| Compound | Symmetry | Case | Theory | Remark | Highest Γ-point phonon frequency [1/cm] | experiment |
|---|---|---|---|---|---|---|
| manganese metal | R-3m | (0001) biaxial strain, ε = -2% | hybrid DFT (HSE06) | without LO-TO splitting | 284 | - |
| Mg3BeN2O | P4/mmm | - | DFT (r2SCAN) | without LO-TO splitting | 1316 | - |
| zirconium germanate | I41/amd | - | rigid-ion Morse (force field) | without LO-TO splitting | 1042 | ZrGeO4 (I41/a): highest zone-centre phonon = 802 cm⁻¹ (powder, Raman spectroscopy) |
| AgCuGa2O4 | P-6m2 | -2.4% biaxial strain in the (0001) plane | hybrid DFT (HSE06) | without LO-TO splitting | 757 | - |
| BaCu2As2 | P4/nmm | under +3.6% shear between [001] and [100] | DFT-PBEsol | without LO-TO splitting | 201 | - |
| NaGaAs | C2/m | under +3.38% shear between [001] and [010] | PET-MAD-S 1.6 (machine-learned potential) | without LO-TO splitting | 261 | - |
| BiGa3S2Te4 | R3m | - | rVV10 | without LO-TO splitting | 226 | - |
| MgYCuZn | F-43m | cell parameters taken from MgScCuZn | hybrid DFT (HSE06) | without LO-TO splitting | 266 | - |
| ordered ZnSe0.5Te0.5 | P3m1 | - | hybrid DFT (HSE06) | without LO-TO splitting | 231 | - |
| CaSb2S3O | Cm | - | DFT (LDA) | without LO-TO splitting | 498 | - |
| CdAgPt2In2 | P-4m2 | - | PET-OMAD-S (machine-learned potential) | without LO-TO splitting | 166 | - |
| MoV2S6 | R-3 | +1.6% [11-20] uniaxial strain | r2SCAN+rVV10 | without LO-TO splitting | 440 | - |